Calculated properties

* MgZnF4 (magnesium zinc fluoride) (Cmmm), (100) surface plane, film 9.7 angstroms in thickness: HSE06@PBE calculated E_g^dir 7.078 eV
* (001)-oriented clinopyroxene magnesium metagermanate surface (C2/c), film 5.1 angstroms in thickness: GGA-PBE calculated E_g^dir 2.803 eV; vs observed: bulk MgGeO3 (Pbca): optical gap 5.68 eV (polycrystal, 295 K, diffuse reflectance)
* I-Cu2WS4 (I-42m): LDA calculated E_g^dir 1.741 eV
* KAgBr2 (potassium silver bromide) (P-3m1), (10-10) surface plane, film 7.3 angstroms in thickness: r²SCAN calculated E_g^dir 2.945 eV
* (110)-oriented rock salt barium monotelluride surface, film 14.7 angstroms in thickness: HSE06 calculated E_g^dir 2.107 eV
* zinc(II) sulfide, slab model of the (10-10) surface, ≈10 Å thick, S → O substitution at the outermost S sites: HSE06@PBE calculated E_g^dir 2.749 eV
* (110)-oriented B3 aluminium antimonide surface, film 8.7 angstroms in thickness: GLLB-SC calculated E_g^dir 1.888 eV; vs observed: bulk AlSb (zincblende, F-43m): smallest direct gap 2.2 eV (300 K)
* GaAlAs2 (gallium aluminum arsenide) (P3m1), (11-20) surface plane, film 6.0 angstroms in thickness: PBE+D3 calculated E_g^dir 1.314 eV
* half-Heusler lithium zinc phosphide: PBE0@PBE calculated E_g^dir 3.041 eV
* In3PSb2 (I-4m2), (100) surface, 9.1 Å film: GGA-PBE calculated E_g^dir 0.467 eV
* (11-20)-oriented potassium yttrium tetrafluoride surface (R-3m), film 4.0 angstroms in thickness: GGA-PBEsol calculated E_g^dir 6.666 eV
* (010)-oriented In2BrI surface (Amm2), film 11.6 angstroms in thickness: HSE06 calculated E_g^dir 2.062 eV
* SnSi3C4 (P3m1): GGA-PBEsol calculated E_g^dir 2.536 eV
* (100)-oriented zirconium oxide surface (P42/nmc), film 9.1 angstroms in thickness: PBE0@PBE calculated E_g^dir 5.679 eV; vs observed: ZrO2 (tetragonal, P42/nmc): smallest direct gap 5.87 eV (film, nanostructure, 5 nm layers in Al2O3 nanolaminate, Al2O3 absorption subtracted, optical transmission and reflection)
* Sn3SeS5 (R3), sheet, 1 layer: LDA calculated E_g^dir 1.564 eV
* Ga2TeSe (R3m), two-dimensional crystal, 1 ML: optB86b-vdW calculated E_g^dir 1.198 eV; vs observed: GaTe0.5Se0.5 (alloy, monoclinic, C2/m): band gap 1.8 eV (nanostructure, photoluminescence)